- Pu2ULaO8 (Pmmm): r2SCAN+U calculated energy band gap 1.06 eV
- Lu3O2F5 (Pnma): DFT-r2SCAN calculated energy band gap 6.07 eV
- InMnCsBr4 (P21/m): DFT-HSE06 calculated energy band gap 3.45 eV
- Ni2AgSe3 (P-3m1): DFT-HSE06 calculated energy band gap 0.00 eV
- Nb3WTe7Se (R3m): r2SCAN+rVV10 calculated energy band gap 0.00 eV
- Hf3N2 (R3m): DFT-HSE06 calculated energy band gap 0.00 eV
- cubic SrF2 (Fm-3m): GW (G0W0@r2SCAN) calculated energy band gap 11.09 eV
- RhFe4Hf5 (P4/mmm): DFT-r2SCAN calculated energy band gap 0.00 eV
- Ag5CaF8 (I-4): DFT-HSE06 calculated energy band gap 1.66 eV
- GeS2 (Ibam): r2SCAN+rVV10 calculated energy band gap 2.17 eV; vs experiment: GeS2 (amorphous): optical gap 3.07 eV (298 K, Tauc gap)
- Sn2Ni9Sb (P4/mmm): DFT-r2SCAN calculated energy band gap 0.00 eV
- LaGaO3 (Imma): DFT-HSE06 calculated energy band gap 5.20 eV; vs experiment: LaGaO3 (orthorhombic perovskite, Pnma): band gap 4.4 eV
- C16H30Al2N2O2 (P-1): DFT-HSE06 calculated energy band gap 3.61 eV
- MnAsSe (P21/c): DFT-HSE06 calculated energy band gap 0.00 eV
- AgCsPS3 (C2/m): r2SCAN+rVV10 calculated energy band gap 2.22 eV
- ZnCdO2 (Cm): DFT-HSE06 calculated energy band gap 1.26 eV
- C4H4O3N2 (P-1): r2SCAN+rVV10 calculated energy band gap 2.80 eV
- Ra3Rh2H12 (P-3m1): DFT-HSE06 calculated energy band gap 4.04 eV
- TiPd2Si (Cmcm): DFT-HSE06 calculated energy band gap 0.00 eV
- MoW7Se16 (P-6m2): GW (G0W0@r2SCAN) calculated energy band gap 1.40 eV
- IrF4 (P212121): DFT-HSE06 calculated energy band gap 2.20 eV
- Hg3Te2S (Imm2): DFT-HSE06 calculated energy band gap 0.00 eV
- PtAsTe (P213): DFT-HSE06 calculated energy band gap 0.00 eV
- Ge2Ta2O12S (Cc): DFT-HSE06 calculated energy band gap 5.90 eV
- CuLaF6 (R-3): DFT-r2SCAN calculated energy band gap 2.25 eV
- PuCu2Br6 (P21/c): DFT-HSE06 calculated energy band gap 1.30 eV
- In(SeO3)F (P21/m): DFT-HSE06 calculated energy band gap 4.46 eV
- SnMnRb2Br6 (Fm-3m): DFT-HSE06 calculated energy band gap 2.70 eV
- MnCaSiO4 (Cmcm): DFT-HSE06 calculated energy band gap 4.41 eV
- hexagonal lithium peroxide (P63/mmc): DFT-HSE06 calculated energy band gap 4.44 eV; vs experiment: optical gap 3.0 eV (powder, 295 K, UV/Vis diffuse reflectance)
- InPt4Zr (Cmcm): DFT-r2SCAN calculated energy band gap 0.00 eV
- SrAs4 (P41212): DFT-HSE06 calculated energy band gap 1.56 eV